Computed values

We ran DFT (r2SCAN) on the La3 Ru1 Sn1(010) surface (P21/m, No. 11) (3.6 Å thick film) and found that its work function φ is 2.2 eV.

We ran HSE12 on the Pt1 Rh2(100) surface (I4/mmm, No. 139) (9.5 Å thick film) and found that its work function φ is 4.8 eV.

When the Fe4 Hf5 Pd1(101) surface (P4/mmm, No. 123) (9.1 Å thick film) is calculated with hybrid DFT (HSE06), the work function φ is 3.9 eV.

We ran DFT (r2SCAN) on the rock-salt USb(001) surface (18.3 Å thick film) (remark: doubtful: the cell isn't fully relaxed) and found that its work function φ is 3.7 eV.

We ran r2SCAN+rVV10 on the (110) surface of Mg4Pd5Au (P4/mmm) (6.8 Å film) and found that its work function φ is 4.4 eV.

When the Au1 Pt2 Sr6(11-20) surface (P-31m, No. 162) (3.7 Å thick film) is calculated with DFT (r2SCAN), the work function φ is 2.6 eV.

We ran DFT (PBEsol) on the fluorite-type PtSn2(311) surface (Fm-3m, No. 225) (9.7 Å thick film) and found that its work function φ is 4.5 eV.

When the (100) surface of MgAg2Cu (I-4m2) (7.9 Å film) is calculated with DFT (r2SCAN), the work function φ is 3.9 eV.

When the Al1 Ba1 Pd1 Sr1(11-20) surface (R3m, No. 160) (6.6 Å thick film) is calculated with HSE03, the work function φ is 2.6 eV.

We ran hybrid DFT (HSE06) on the Co7 Mn3(101) surface (P4/mmm, No. 123) (4.8 Å thick film) (remark: not the ground state; doubtful) and found that its work function φ is 4.1 eV.

We ran HSE12s on the B4 Mg1(001) surface (Pnma, No. 62) (14.8 Å thick film) and found that its work function φ is 3.7 eV.

We ran DFT (r2SCAN) on the Cr1 Ir2 Pd1(11-20) surface (R-3m, No. 166) (8.0 Å thick film) and found that its work function φ is 4.7 eV.

We ran DFT (PBEsol) on a (010) film of Ga3 Pt1 Ru2 (t_film ≈ 13 Å, surface ∥ parent {110}_cubic, outermost Ru → Ir) and found that its work function φ is 5.0 eV.

We ran HSE03 on the (10-10) surface of ScRhAs (P-62m) (11.4 Å film) and found that its work function φ is 3.5 eV.

When the (110) surface of RuCo2GeSi2 (P4mm) (6.1 Å film) is calculated with DFT (PBEsol), the work function φ is 4.9 eV.

When the (110) surface of TiCoNiZn (F-43m) (6.1 Å film) is calculated with hybrid DFT (HSE06), the work function φ is 4.5 eV.

When the Ga3 Mg2 Pd2(001) surface (C2/m, No. 12) (18.6 Å thick film) is calculated with MS-PBEl, the work function φ is 4.1 eV.

When a (10-10) film of Al1 Ba1 Cu2 (roughly 7 angstroms thick, using the ordered phase's crystallographic axes, outermost copper atoms replaced by gold) is calculated with hybrid DFT (HSE06), the work function φ is 3.2 eV.

We ran BEEF-vdW on a sheet of MoVS3Se (Pm) (2 layers) (remark: doubtful) and found that its work function φ is 5.9 eV.

We ran hybrid DFT (HSE06) on the Hf1 Sc1 Sn1(100) surface (P4/nmm, No. 129) (8.4 Å thick film) and found that its work function φ is 3.8 eV.

When a (010) film of IrCo (about 8 Å thick ({0001} on the underlying hexagonal axes), with Ni for the outermost Co) is calculated with DFT (PBEsol), the work function φ is 5.5 eV.

We ran rev-vdW-DF2 on a (010) film of Ba2YS3 (about 13 Å thick (on the ordered crystal's own axes)) and found that its work function φ is 2.8 eV.

When the (110) surface of MgSc2Ir (P4/mmm) (8.8 Å film) is calculated with HSE03, the work function φ is 3.6 eV.

When the (010) surface of ZrMoSi (Pnma) (5.2 Å film) is calculated with DFT (PBEsol), the work function φ is 4.0 eV.

When the (100) surface of Co2PtNi8 (C2/m) (18.4 Å film) is calculated with HSEsol, the work function φ is 4.1 eV.

We ran hybrid DFT (HSE06) on a (10-11) film of Ga1 In2 Sr4 (roughly 14 angstroms thick, using the ordered phase's crystallographic axes, outermost strontium atoms replaced by barium) and found that its work function φ is 2.6 eV.

We ran DFT (r2SCAN) on the (11-20) surface of Ru2CoNi2Al3 (R3m) (8.2 Å film) and found that its work function φ is 4.8 eV.

We ran hybrid DFT (HSE06) on I replacing Se (next to 1 Rh and 2 Sb) in a sheet of Rh1 Sb1 Se4 (1 out of 24) and found that its work function φ is 5.1 eV.

We ran hybrid DFT (HSE06) on the (010) surface of MnP-type IrSi (Pnma) (4.9 Å film) (remark: doubtful) and found that its work function φ is 5.1 eV. Measurements on IrSi (Pnma) find a work function of 5.08 eV (photoemission in UHV).

When a neutral In antisite on the Te site (site 3 of 5) in a sheet of In1 Sb5 Se4 Te5 (30-atom supercell) is calculated with DFT (PBEsol) (remark: doubtful), the work function φ is 4.3 eV.

We ran DFT (LDA) on the C1 Hf2 Zn1(10-10) surface (P63/mmc, No. 194) (14.0 Å thick film) and found that its work function φ is 3.6 eV.

We ran DFT (LDA) on the Si1 Ti2(10-10) surface (P-62m, No. 189) (11.8 Å thick film) and found that its work function φ is 4.0 eV.